Simulation summary

We ran WC on a freestanding sheet of HfSSe and found that its computed energy band gap is 0.64 eV.
We ran DFT (PBEsol) on Ti5NbO12 [C2/m] (-1.6% biaxial strain in the (001) plane) and found that its strain-induced change in total energy is 7.373 meV/atom and its mean in-plane stress σ∥ (positive = tensile) is -6.811 GPa.
When C40 chromium disilicide [P6222] (+3% uniaxial strain along [0001]) is calculated with r2SCAN meta-GGA, the lowest Γ-point phonon frequency excluding acoustic modes (imaginary reported as negative) is 208.4 1/cm.
We ran DFT (PBE) on W2SSe3 [P3m1] (remark: doubtful: it includes the strain energy of another functional's geometry) and found that its E_f is -0.60 eV per atom.
When MoSnS5 [Pmn21] is calculated with DFT (PBEsol), the average DOS within approximately ±0.4 eV of the Fermi level is 0.386 states/eV per atom.
When Nb3HfGe4 [Pmmn] is calculated with r2SCAN meta-GGA (remark: doubtful: it includes the strain energy of another functional's geometry), the E_f is -0.29 eV per atom.
When MgZn6O7 [C2/m] is calculated with rigid-ion Morse (force field), the compression modulus is 187 GPa.
When CdZn3Se4 [P3m1] is calculated with WC, the cell volume per atom is 23.7 Å³ per atom.
When Mg2C2O3Te3 [C2] is calculated with DFT (PBE), the electron band mass is 0.40 m_0.
We ran DFT-LDA on AlGaIn4N6 [P3m1] (+2% uniaxial strain along [11-20]) and found that its length of lattice vector a is 3.371 Å, its lattice parameter c is 16.51 Å, its mass density is 6.457 g/cm^3, its mean nearest-neighbour distance is 2.017 Å, its minimum distance from Al to its nearest neighbors is 1.859 Å and its largest Al–ligand distance in the first coordination shell is 2.034 Å.
When InScY2N4 [P2/m] (-2.4% biaxial strain in the (001) plane) is calculated with DFT (PBE), the hole effective mass (harmonic mean over directions) is 0.452 m_0.
When GeSiO4 [C2/m] (at 3 GPa) is calculated with rigid-ion Morse (force field), the cell volume per atom is 8.8 Å³ per atom.
We ran r2SCAN meta-GGA on Ga6PAs5 [P3m1] (+1.2% biaxial strain in the (10-10) plane) and found that its cell volume per atom is 22.7 Å³ per atom.
We ran DFT (PBE) on Ni [Fm-3m] (+0.75% shear strain between [110] and [001]) and found that its average DOS within approximately ±0.2 eV of the Fermi level is 1.695 states/eV per atom, its mean carrier speed at the Fermi energy is 2.755 10⁵ m/s, its spin polarisation near the Fermi level is -79.52 %, its largest single-site spin moment (m_max) is 0.627 μB, its strain-induced change in total energy is 0.250 meV/atom and its tangential stress is 0.988 GPa. Measurements on unstrained Ni (Fm-3m) find an ordered moment of 0.6 μB (for Ni, reduced to saturation at 0 K).
When MgCdZn3Te5 [R3m] is calculated with MACE-MPA-0+D3(BJ) (machine-learned potential), the second-order elastic constant C44 is 12.81 GPa.
We ran PW91 on SrAl2PbO6 [P4/mmm] (at 16 GPa) and found that its average DOS within approximately ±0.2 eV of the Fermi level is 0.503 states/eV per atom.
When MnCo2Pd [P4mm] is calculated with DFT (PBE), the average DOS within approximately ±0.2 eV of the Fermi level is 0.743 states/eV per atom, the mean carrier speed at the Fermi energy is 3.041 10⁵ m/s, the spin polarisation near the Fermi level is -51.41 % and the largest single-site spin moment (m_max) is 3.513 μB.
We ran DFT (PBE) on BaPI [Cc] and found that its cell volume per atom is 36.8 Å³ per atom.
We ran DFT (PBE) on quartz-type gallium(III) phosphate (-1% biaxial strain in the (0001) plane) and found that its computed direct band gap is 4.549 eV. Experiment gives unstrained GaPO4 (P3121) a band gap of 7.1 eV.
When ScInSi2O7 [C2] is calculated with DFT-LDA, the hole effective mass (harmonic mean over directions) is 2.232 m_0.
We ran DFT (PBEsol) on a sheet of SrHfSe6 and found that its E_f is -0.90 eV per atom.
When MoWS3Te [P3m1] (-3% biaxial strain in the (0001) plane) is calculated with PBE+D3(BJ), the lattice strain perpendicular to the (0001) planes is 1.100 %.
We ran rev-vdW-DF2 on MoWTe4 [P-6m2] (+3% biaxial strain in the (0001) plane, other dimensions held) and found that its mean nearest-neighbour distance is 2.756 Å, its minimum distance from W to its nearest neighbors is 2.758 Å and its largest W–ligand distance in the first coordination shell is 2.758 Å.
We ran DFT (PBE) on a freestanding sheet of ZnPbTe2 (+1% biaxial strain in its plane) (remark: without LO-TO splitting) and found that its highest phonon wavenumber at q = 0 (without LO–TO splitting) is 190 1/cm.